Computed values

Ge₂N₂O (Cmc2₁, orthorhombic), (010) facet, 5.8 Å thick film; DFT (PBE) (remark: doubtful: it includes the strain energy of another functional's geometry); surface formation energy 1.44 J/m2
AsSbBrCl₂I₃, nanosheet; r2SCAN meta-GGA; lattice parameter a 7.492 angstrom; unit cell dimension b 7.547 angstrom; mean nearest-neighbour (NN) spacing 2.519 angstrom; height difference Δz between the highest and lowest atoms 3.521 angstrom; mean nearest-neighbor distance dNN(Cl) 2.222 angstrom; mean nearest-neighbor distance dNN(Br) 2.397 angstrom
fcc Ni; DFT (PBE); total magnetic moment per atom 0.66 μB/atom; vs lab value: saturation moment per atom = 0.6 μB (bulk)
ilmenite-type LiNbO3 (R-3); HSE06 hybrid DFT; calculated band gap 5.46 eV; vs lab value: LiNbO3 (R3c): band gap = 4.0 eV (approximate)
In2SeS (R3m); PBE+D3(BJ); atomic volume 27.4 Å³ per atom
NaCl-type ScP, (110) facet, 11.3 Å thick film; DFT (PBEsol); electron work function 4.23 eV
Y2Sc3AlN6 (C2/m); r2SCAN meta-GGA; bulk modulus K 197 GPa
HfSe2 (P21/c), (001) surface, 9.9 Å film; DFT (PBEsol); VBM depth below vacuum 5.33 eV
AgBiAsI (R3m, rhombohedral), (112̄0) facet, 10.4 Å thick film; DFT (PBE) (remark: doubtful: the cells may differ in a second way, such as a distortion that only some of them made, so their differences needn't come from the stated change); VBM depth below vacuum 5.12 eV
rock salt CsI; r2SCAN meta-GGA; bulk modulus K 10 GPa; vs lab value: CsI (phase not stated): bulk modulus = 12.6 GPa (298 K, adiabatic, from single-crystal elastic constants, ultrasonic)
HfNbC₂ (R3̄m, rhombohedral), neutral O at an interstitial site, 28 atoms/cell; r2SCAN meta-GGA; largest atomic shift in the host crystal 0.238 angstrom
Li2ScInO4 (I-4m2); HSE03; calculated largest energy gap near the Fermi level 4.299 eV; calculated HOMO-LUMO energy gap ΔEHL 4.299 eV
Ba2HfZrO6 (P4/mmm), F substituting for O (next to 1 Hf and 1 Zr), 8.33% F; DFT (PBEsol) (remark: doubtful); net spin magnetization integrated over the cell 0.288 Bohr magnetons; maximum local spin moment 0.032 Bohr magnetons
TaSnS₂ (P6₃/mmc, hexagonal), neutral Sn vacancy, 32 atoms/cell; DFT (PBEsol); average outward displacement of the defect's nearest neighbors -0.047 angstrom; largest atomic shift in the host crystal 0.047 angstrom
Li₃PS₄ (I4̄2m, tetragonal); r2SCAN meta-GGA; mean high-frequency relative permittivity 3.918; long-wavelength index of refraction (isotropic average) 1.980; refractive index difference ne − no 0.042
In₆Te₂SSe₃, nanosheet; PBE+D3(BJ) (remark: doubtful); electron affinity χ 4.31 eV
AlB2-type HfB₂; r2SCAN meta-GGA; calculated band gap 0.00 eV; vs lab value: band gap = 0 eV (a metal, no gap)
PtAs2 (P-3m1), (11-20) surface, 9.0 Å film; DFT (PBE); D(E) averaged from about 0.2 eV below to about 0.2 eV above EF 0.587 states/eV per atom
Mg₄Cd₄S₄TeSe₃ (Imm2, orthorhombic); DFT (PBEsol); average distance d_avg from Te to the 4 nearest atoms 2.720 angstrom
4H-Ge (P63/mmc), Ga substituting for Ge (site 2 of 2), 12.5% Ga; DFT (PBE); lattice parameter a 4.057 angstrom; c-axis length 13.51 angstrom; average distance from the dopant site to its 4 nearest neighbors 2.517 angstrom; relative change in volume per atom 0.385 %
BaSrSi₂N₄ (Cmc2₁, orthorhombic); PET-MAD-S 1.6 (machine-learned potential); atomic volume 14.5 Å³ per atom
NbNiAl₂ (I4̄m2, tetragonal), (100) facet, 7.5 Å thick film; r2SCAN meta-GGA (remark: doubtful: it includes the strain energy of another functional's geometry); surface formation energy 1.92 J/m2
Al6AsP2Sb3 (Cm); r2SCAN meta-GGA; calculated band gap 0.90 eV
ordered In₀.₅Ga₀.₅Te (P2/m, monoclinic), neutral In antisite on the Ga site (site 1 of 2), 24-atom supercell, referenced to the pure elements; DFT (PBE); formation energy E_f -0.12 eV
GaAlAsSb (P3m1); DFT (PBE) (remark: doubtful); C44 26.24 GPa; polycrystalline Poisson's ratio ν (Hill average) 0.285; Vickers hardness (empirical model) 4.100 GPa; speed of sound (longitudinal, polycrystalline) 4.455 km s⁻¹; isotropic aggregate VS 2.442 km s⁻¹; Debye temperature from elastic constants 271.0 K
ZrN (P6₃/mmc, hexagonal), neutral interstitial N, 36 atoms/cell; DFT (PBEsol); D(E) averaged from about 0.4 eV below to about 0.4 eV above EF 0.253 states/eV per atom
WMo₂Si₆ (C222, orthorhombic), (001) facet, 13.2 Å thick film; PET-MAD-S 1.6 (machine-learned potential); surface formation energy 1.76 J/m2
Bi₂Sb₂S₃Te₃, nanosheet; HSE06 hybrid DFT; calculated largest energy gap near the Fermi level 1.158 eV; calculated HOMO-LUMO energy gap ΔEHL 1.158 eV
MgCdZn3O5 (Cm); MACE-MPA-0 (machine-learned potential); ΔEf -1.71 eV atom⁻¹
tetragonal WSi2 (I4/mmm), (001) surface, 15.7 Å film; PW91 (remark: doubtful: it includes the strain energy of another functional's geometry); surface formation energy 2.43 J/m2
NaBiS₂ (R3̄m, rhombohedral), (112̄0) facet, 6.0 Å thick film; DFT-LDA; calculated lowest direct bandgap 0.324 eV; vs lab value: NaBiS2 (alloy, Fm-3m): band gap = 1.4 eV (nanostructure, optical absorption)
In₂GaAs₂Sb (Imm2, orthorhombic), (100) facet, 8.8 Å thick film; DFT (PBEsol); VBM depth below vacuum 4.87 eV